Computed values

compound; space group; case; theory; remark; result; experiment
Hf2TiN3; Immm; (001) surface, 18.7 Å film; vdW-DF2; -; electronic DOS in a window of about ±0.2 eV centered on the Fermi energy 0.517 states/eV per atom; -
CuLaOS; #129; (100) surface plane, film 6.0 angstroms in thickness; PBE; -; EA 2.8 eV; -
Hf6C5; #12; -; PBE; -; V/N 14 Å3/atom; -
TiMoCo; Ima2; (010) surface, 5.8 Å film; PBEsol; -; work function φ 3.7 eV; -
PdRb2C2; #164; (11-20) surface plane, film 10.7 angstroms in thickness; r2SCAN; -; EA 0.9 eV; -
GaAlNP; R3m; -; PET-MAD-S 1.6 (machine-learned potential); -; "Voigt–Reuss–Hill shear modulus 54.01 GPa; E_Hill 136.9 GPa; c11 162.4 GPa; c12 55.99 GPa; c13 51.30 GPa; c33 257.6 GPa"; -
SnGeSi; #25; In-for-Sn substitution (site 3 of 4), 25% In substitution; r2SCAN; -; electronic DOS in a window of about ±0.4 eV centered on the Fermi energy 0.110 states/eV per atom; -
FeNi; #12; (100) surface plane, film 16.4 angstroms in thickness; PBE; -; work function φ 4.9 eV; -
hexagonal ZnSe; -; (10-10) surface plane, film 3.5 angstroms in thickness; r2SCAN; -; EA 3.2 eV; ZnSe (F-43m): electron affinity = 4.09 eV (300 K)
CuCrS2; R3m; -; PBE+U; -; maximum site-projected spin moment 3.200 μ_B; ordered moment = 2.37 μB (for Cr, by neutron diffraction)
In3PAsSb; #156; -; MACE-MPA-0 (machine-learned potential); -; bulk modulus B_0 50 GPa; -
TiGeO4; #65; -; rigid-ion Morse (force field); -; V/N 10 Å3/atom; -
B2PN; #8; -; MACE-MPA-0 (machine-learned potential); -; "Voigt–Reuss–Hill shear modulus 93.49 GPa; E_Hill 238.3 GPa; largest normal-mode wavenumber at the simulation cell's Brillouin-zone center 653.9 cm^-1; mixing energy relative to BN and BP in the P63mc structure 538.8 meV per atom; ν (Hill average) 0.274; empirically estimated Vickers hardness 14.12 GPa"; -
In3P2As; Cm; -; LAK; -; m_h* (harmonic average over directions) 0.228 m₀; -
cinnabar-type HgSe; -; -; PBEsol; -; "a 4.262 Å; c 9.690 Å"; -
zincblende BiIn; -; (110) surface plane, film 9.5 angstroms in thickness; PBEsol; -; surface energy 0.3 J m-2; -
NbTiB2; #38; Zr-for-Nb substitution, 1 in every 7 substituted; BLYP; -; electronic DOS in a window of about ±0.4 eV centered on the Fermi energy 0.474 states/eV per atom; -
IrPtSi2; P21/m; -; SevenNet-l3i5 (machine-learned potential); -; "Voigt–Reuss–Hill shear modulus 34.24 GPa; E_Hill 96.52 GPa"; -
ScCl3; #148; atomically thin sheet, 2-layer slab; PET-OMat-S+D3(BJ) (machine-learned potential); -; cleavage energy 0.2 J m-2; -
ordered In0.5Ga0.5N; #166; -; r2SCAN0; -; theoretical direct band gap 2.923 eV; In0.5Ga0.5N (alloy, wurtzite, P63mc): band gap = 1.75 eV (film, 295 K, optical absorption)
In2GaP2Bi; #156; Ge-for-Bi substitution, 1 in every 4 substituted; vdW-DF-cx; doubtful: it includes the strain energy of another functional's geometry; ΔE_sub -0.3 eV; -
ZrSiC2; #156; neutral vacant Zr site (site 2 of 3), 36-atom simulation cell; PBE; -; "theoretical largest energy gap near the Fermi level 0.555 eV; theoretical HOMO-LUMO gap 0.000 eV"; -
Al5InN6; #156; Zn-for-Al substitution (site 1 of 5), 1 in every 20 substituted; PBEsol; -; ΔE_sub 4.2 eV; -
rocksalt CdO; -; (110) surface plane, film 20.3 angstroms in thickness; PBEsol; -; work function φ 5.0 eV; -